Simulation summary

Task: estimate the PET-OMAD-S (machine-learned potential) result for AgAl in R-3m (+2.4% biaxial strain parallel to (0001)).
Answer: atomic volume 17 Å^3/atom

Q: What does SevenNet-0 (machine-learned potential) give for FeMnNi9Pt in Amm2?
A: The atomic volume is 11 Å^3/atom.

Task: estimate the rVV10 result for AlBN2 in Cm.
Answer: atomic volume 9 Å^3/atom

Task: estimate the r2SCAN result for HfO8TiZr2 in I-42m ([100] axis strained uniaxially by -1.5%).
Answer: atomic volume 11 Å^3/atom

Task: estimate the PBEsol result for CrN3TiW in P3m1 (remark: doubtful).
Answer: atomic volume 9 Å^3/atom

Task: estimate the PBEsol result for FeNi2Pt in Pmma ([100] axis strained uniaxially by +2.4%).
Answer: atomic volume 12 Å^3/atom

Task: estimate the MACE-MPA-0 (machine-learned potential) result for O6Sc2SrZr in P4/mmm (at 3 gigapascals).
Answer: atomic volume 13 Å^3/atom

Task: estimate the GFN1-xTB (tight binding) result for CoNiSi2 in Pmc2_1 (at 9 gigapascals).
Answer: atomic volume 12 Å^3/atom

Q: What does r2SCAN give for C15 HfV2 in Fd-3m?
A: The atomic volume is 16 Å^3/atom.
In the lab, it shows a volume of 16.80 Å³/atom (diffraction).

Q: What does r²SCAN+rVV10 give for GaPbTe in R-3m (-1% biaxial strain in the (0001) plane)?
A: The atomic volume is 31 Å^3/atom.

Q: What does PET-MAD-S 1.6 (machine-learned potential) give for AsAuCl6Cs2 in Fm-3m?
A: The atomic volume is 28 Å^3/atom.

Q: What does PBEsol give for Pd2Ge in P63/mmc (at 4.5 GPa)?
A: The atomic volume is 14 Å^3/atom.

Task: estimate the PBEsol result for AlNi2Ru in Fm-3m.
Answer: atomic volume 12 Å^3/atom

Task: estimate the PET-OMAD-S (machine-learned potential) result for Ag3GeLa3Si2 in P-6 (+1% biaxial strain parallel to (0001)).
Answer: atomic volume 22 Å^3/atom

Q: What does LDA give for AgSe in C2/c?
A: The atomic volume is 20 Å^3/atom.

Q: What does SevenNet-l3i5+D3(BJ) (machine-learned potential) give for I2LuO2Sc in P4mm?
A: The atomic volume is 21 Å^3/atom.